DFT results

Y3InN (space group Pm-3m)
functional: r²SCAN+SOC
remark: doubtful
density of states within about 0.2 eV of the Fermi energy: 0.397 states/eV per atom

simple cubic Bi (space group Pm-3m, no. 221)
functional: r²SCAN+rVV10
average volume per atom: 34.0 Å^3/atom
measured: Bi (R-3m): volume = 35.39 Å³/atom (diffraction)

Ta-Nb-Ni-Al compound TaNb2Ni2Al7 (space group Cm, no. 8), -1% biaxial strain in the (100) plane
functional: r2SCAN
unit-cell parameter a: 13.61 angstrom
unit cell dimension b: 5.341 angstrom
lattice parameter c: 4.886 angstrom
density: 6.310 g/cm^3
nearest-neighbor distance averaged over all atoms: 2.640 angstrom
shortest Al–neighbor distance in the first coordination shell: 2.594 angstrom

Y-Cu-Au-Zn compound Y4CuAuZn2 (space group Pmm2, no. 25)
functional: vdW-DF-C09
density of states within about 0.2 eV of the Fermi energy: 0.674 states/eV per atom

C24H12 (space group P2_1/c, no. 14), at 6 GPa
functional: HSE06+D3
calculated bandgap energy: 2.65 eV
measured: C24H12 (P21/c): optical gap = 2.8 eV (film, 100 nm, electron energy-loss spectroscopy)

V-W-Pd compound V5W3Pd4 (space group I4mm, no. 107), I4mm order with 50% unlike pairs
functional: r2SCAN
density of states within about 0.4 eV of the Fermi energy: 0.761 states/eV per atom

orthorhombic KAlO2, +1.6% biaxial strain in the (001) plane
functional: PBEsol
static relative permittivity: 8.8

SnTeS4 (space group P2/m, no. 10)
functional: PBEsol+D3(BJ)
calculated direct band gap: 1.161 eV

Cs-Cd-Zn-Sn compound Cs4CdZnSn2 (space group C2/m, no. 12)
functional: MACE-MPA-0 (machine-learned potential)
average volume per atom: 45.3 Å^3/atom

BeCd3S2Se2 (space group R3m, no. 160), on the lattice of BeZn3S2Se2
functional: GW (G0W0@r²SCAN)
calculated bandgap energy: 2.63 eV

Ge7Se6Te (space group C2/m)
functional: HSE06
remark: doubtful: it includes the strain energy of another functional's geometry
ΔHf: -0.12 eV per atom

aluminum gallium nitride (AlGa3N4) (space group Amm2, no. 38)
functional: PBEsol
average volume per atom: 11.6 Å^3/atom